First-principles data

According to PBE+D3(BJ), the Sb_Sn defect (next to 6 S) in trigonal SnSSe (P3m1) (1/8 substitution) has a lattice constant a of 3.759 Å, a lattice constant c of 11.76 Å, a mean distance from the doped site to its 6 nearest neighbours of 2.663 Å and a change in volume per atom of -0.050 %.

According to PBE+D3(BJ), an atomically thin sheet of β-indium monoselenide (P6_3/mmc) (2 layers thick) has a calculated band gap of 1.03 eV. When bulk InSe (P63/mmc) is measured, the band gap is 1.28 eV.

According to RPBE, the hexagonal SnSiC2 (11-20) surface (P6_3mc) (5.0 Å thick) has an electron affinity of 4.32 eV.

According to LDA, the hexagonal zinc telluride (11-20) surface (P6_3mc) (8.7 Å thick) has an ionization energy of 5.61 eV. In the lab, ZnTe (F-43m) shows an ionisation energy of 5.79 eV.

At the SevenNet-0 (machine-learned potential) level, tetragonal Lu2VAsS8 (I-4m2) shows a shear modulus (Hill average) of 10.82 GPa, a Young's modulus (Hill average) of 29.81 GPa, a highest zone-centre vibration of the computed cell of 459.3 cm⁻¹, a Poisson's ratio (Hill average) of 0.378, a longitudinal speed of sound in a polycrystal of 3.611 km/s and a transverse speed of sound in a polycrystal of 1.602 km/s.

According to PET-OMat-S (machine-learned potential), rhombohedral HfNbW2C3 (R3m) has a lowest optical phonon at the zone centre (negative if imaginary) of 71.72 cm⁻¹.

According to PBE, the hexagonal LaAgO2 (11-20) surface (P6_3/mmc) (9.6 Å thick) has a mean distance to the nearest neighbour of 2.116 Å, a distance between the film's outermost nuclei of 7.404 Å and a shortest distance between two atoms of 2.026 Å.

At the PBE level, the (100) face of tetragonal VS2 (vanadium disulfide) (P4_2/mnm) (17.0 Å thick) (remark: doubtful: it includes the strain energy of another functional's geometry) shows a surface energy of 0.26 J/m2.

At the revTPSS level, the Br_Se defect in a sheet of WSe2 (tungsten diselenide) (1/24 substitution) (remark: doubtful: the k-mesh, or the interpolation on it, may be too coarse) shows a work function of 3.68 eV.

At the SevenNet-0 (machine-learned potential) level, orthorhombic CuInSnO4 (Imma) shows a volume of 13.3 Å³/atom.

At the revPBE+D3(BJ) level, the hexagonal AgAl (11-20) surface (P-6m2) (5.8 Å thick) (remark: doubtful: it includes the strain energy of another functional's geometry) shows a surface energy of 1.69 J/m2.

At the SevenNet-l3i5 (machine-learned potential) level, the (11-20) surface of hcp Fe (P63/mmc) (3.6 Å film) shows a surface energy of 1.97 J/m2. Experiment gives Fe (Im-3m) a mean surface energy of 2 J/m².

At the vdW-DF-C09 level, the cuprite dicopper oxide (111) surface (9.8 Å thick) shows an electron affinity of 4.43 eV. In the lab, Cu2O (cuprite, Pn-3m) shows an electron affinity of 3.1 eV (300 K, approximate value).

According to r2SCAN+rVV10, B1 germanium carbide has a volume of 10.2 Å³/atom.

According to PBEsol, the orthorhombic zinc germanium nitride (010) surface (6.5 Å thick) has a calculated smallest direct gap of 1.636 eV. In the lab, bulk ZnGeN2 (beta-NaFeO2-type orthorhombic, Pna21) shows a band gap of 3.4 eV (powder, UV-vis diffuse reflectance).

According to PBEsol, the (100) surface of WP2 (C2/m) (14.8 Å film) has a mean distance to the nearest neighbour of 2.397 Å, a distance between the film's outermost nuclei of 13.09 Å and a shortest distance between two atoms of 2.201 Å.

At the AM05 level, the Au_Hg defect in hexagonal HgZnS2 (P6_3mc) (1/8 substitution) (remark: doubtful: the moment doesn't fit the electron count, so bands are partly filled on this k-mesh) shows a calculated gap between filled and empty levels of 0.000 eV.

At the HSE06@PBE level, trigonal GaBP2 (P3m1) shows a calculated band gap of 1.01 eV.

At the PBE level, tetragonal MoWPt3Au3 (I4mm) shows a density of states within about 0.4 eV of the Fermi level of 1.495 states/eV per atom and an energy of mixing from Mo2Pt3Au3 and W2Pt3Au3 in the P4mm structure of -1.583 meV/atom.

At the PBE+D3 level, the V_Sb^{0} defect in tetragonal In2AsSb (P-4m2) (vs. pure elements, 32 atoms/cell) (remark: doubtful: it includes the strain energy of another functional's geometry) shows a defect formation energy of 1.73 eV.

According to PBEsol, rhombohedral InGa2AlS6 (R3) has an energy of formation of -0.69 eV/atom.

According to r2SCAN+rVV10, the V_Ni^{0} defect in monoclinic Co2NiSi6 (C2/m) (supercell size: 36 atoms) has a density of states within about 0.4 eV of the Fermi level of 0.253 states/eV per atom.

According to PBE, beta-Li2SO4 (P21/c) (remark: doubtful: it includes the strain energy of another functional's geometry) has an energy of formation of -1.80 eV/atom. Measurements on Li2SO4 (P21/c) find a formation enthalpy of -1434 kJ/mol, or -2.123 eV/atom (298 K).

At the PBEsol level, the V_Fe^{0} defect in cubic NbFeSb (niobium iron antimonide) (F-43m) (supercell size: 24 atoms) shows a mean outward shift of the defect site's first shell of neighbours of -0.051 Å and a largest shift of a host atom of 0.099 Å.

At the r²SCAN level, the NiAs-type iron monotelluride (11-20) surface (4.0 Å thick) (remark: doubtful) shows a work function of 4.71 eV. In the lab, FeTe (P4/nmm) shows a work function of 4.43 eV (film, 10 layers, (001) face, UPS).

At the PBEsol level, monoclinic CdMnSe2 (C2/m) shows a largest spin moment on one atom of 4.140 μB.

At the PBE level, triclinic Al2In4P2As3Sb (P1) shows a shear modulus (Hill average) of 29.18 GPa, a Young's modulus (Hill average) of 74.39 GPa, a highest zone-centre vibration of the computed cell of 389.9 cm⁻¹, an energy of mixing from Al6P2As3Sb and In6P2As3Sb in the Cm structure of -1.338 meV/atom, a Poisson's ratio (Hill average) of 0.275 and a Vickers hardness (empirical estimate) of 4.406 GPa.

According to HSE03, the V_Li^{0} defect (site 2 of 2) in triclinic Li2CuMoWO8 (P1) (supercell size: 26 atoms) (remark: doubtful) has a calculated widest gap near the Fermi level of 1.007 eV.

According to GLLB-SC, the rhombohedral Zn2SSe (11-20) surface (R3m) (3.9 Å thick) has a calculated band gap of 4.62 eV.

At the PBE level, the Ir_Ca^{0} defect in cubic Laves phase CaIr2 (calcium-rich, 24 atoms/cell) (remark: doubtful: it includes the strain energy of another functional's geometry) shows a defect formation energy of 3.91 eV.

According to LDA, LiSr3IrO6 (R-3c) has a net moment of 0.12 μB/atom.

At the GFN1-xTB (tight binding) level, monoclinic In4GaP3As2 (Cm) shows a volume of 26.0 Å³/atom.